Calculated properties

[MEAM (force field)] Fe3Co4 (space group R-3m, #166), uniaxial [11-20] strain of +2.4%, laterally clamped: strain energy E_s = 6.074 meV atom⁻¹, uniaxial stress (tension positive) = 6.805 GPa
[HSE03] ordered AlP0.5As0.5 (space group R3m, #160), in the Ga2PAs lattice: computed lowest direct band-gap energy E_dir = 2.797 eV
[DFT-PBE] In2GaSe3 (space group C2/m, #12): electron effective mass = 0.19 m_e
[DFT-PBE] Co6GeSi5 (space group Pmm2, #25), -2.25% strain applied along the [001] axis: computed energy band gap = 0.00 eV
[DFT-PBEsol] W5MoN6 (space group P3m1, #156), under +2.25% shear between [0001] and [1-100]: density of states within about 0.4 eV of the Fermi energy = 0.659 states/eV per atom, strain energy E_s = 1.016 meV atom⁻¹, tangential stress = 1.276 GPa
[DFT-PBEsol] Ba3HfZr2O9 (space group Cmmm): formation energy from the elements = -3.43 eV atom⁻¹
[PET-OMAD-S (machine-learned potential)] Cd2PI (space group P3m1, #156): lowest optical phonon frequency at Γ (imaginary shown as negative) = 45.17 cm^-1
[DFT-PBE] MoZrC2 (space group P3m1, #156): computed energy band gap = 0.00 eV
[GFN1-xTB (tight binding)] WMoS4 (space group R3m), -0.75% uniaxial strain along [1-100] (remark: doubtful: it relaxed to a cell whose proportions differ from the given one's by over 8%): strain energy E_s = 0.538 meV atom⁻¹, uniaxial stress (tension positive) = -1.317 GPa
[DFT (LDA)] InBi (space group R-3m, #166): formation energy from the elements = 0.07 eV atom⁻¹
[DFT-PBEsol] L10 TiGa (space group P4/mmm, #123), +2.4% equibiaxial strain in (001), other strain components zero: lowest optical phonon frequency at Γ (imaginary shown as negative) = 189.0 cm^-1
[PBE+U] BaGd2PdO5 (space group P4/mbm, #127): atomic volume = 14.6 Å³ per atom; vs experimental value: volume 14.25 Å³/atom (diffraction)